Computed values

We ran SevenNet-l3i5 (machine-learned potential) on Ta4CoRh in F-43m (remark: not the ground state) and found that its formation energy is 0.71 eV/atom.
When BaCaCdP$_{2}$ in Cmc2$_{1}$ is calculated with GLLB-SC, the computed E$_{g}$^dir is 2.117 eV.
We ran DFT (PBEsol) on PtCoCu$_{6}$ in P4/mmm (under biaxial strain of +2.4% in the (001) plane) and found that its net magnetization is 0.17 μB per atom.
Experimentally, unstrained MgWO4 (P2/c) has a band gap of 4.95 eV (77 K, excitation threshold of thermally stimulated luminescence). When wolframite-type MgWO$_{4}$ in P2/c (under biaxial strain of +1% in the (001) plane) is calculated with DFT-LDA, the computed electronic band gap is 3.36 eV.
In experiments on BaGe4O9 (P3), the volume is 13.17 Å³/atom (diffraction). We ran MACE-MPA-0 (machine-learned potential) on BaGe$_{4}$O$_{9}$ in P321 and found that its volume is 13.8 Å³/atom.
We ran HSE06 hybrid DFT on Pb2CrWO6 in Fm-3m and found that its largest local spin magnetic moment μ$_{spin}$ is 2.663 μB.
When PrRhNiSnSb in P4/nmm is calculated with DFT (PBEsol), the net magnetization is 0.47 μB per atom.
When As$_{4}$S$_{2}$TeSeCl$_{4}$ in Cm is calculated with GLLB-SC, the hole eff. mass (directional harmonic avg.) is 1.734 m₀.
When ZrSn$_{3}$S$_{7}$Te in P3m1 is calculated with SOGGA, the computed electronic band gap is 0.00 eV.
When GeSi$_{2}$C$_{3}$ in P3m1 is calculated with DFT-LDA, the density of states N(E) averaged over approximately E$_{F}$ ± 0.2 eV is 0.254 states/eV per atom.
When Cd$_{5}$MgSe$_{4}$Te$_{2}$ in P3m1 (uniaxial strain ε = +1.6% along [11$\bar{2}$0]) is calculated with PBE0, the computed electronic band gap is 1.67 eV.
When Gd2Au2In in P4/mbm is calculated with DFT (PBEsol), the density of states N(E) averaged over approximately E$_{F}$ ± 0.2 eV is 0.726 states/eV per atom, the spin polarization near E$_{F}$ is -17.90 %, the Voigt–Reuss–Hill shear modulus is 34.81 GPa, the E$_{VRH}$ is 92.06 GPa, the C$_{11}$ is 123.1 GPa and the C$_{12}$ is 69.33 GPa.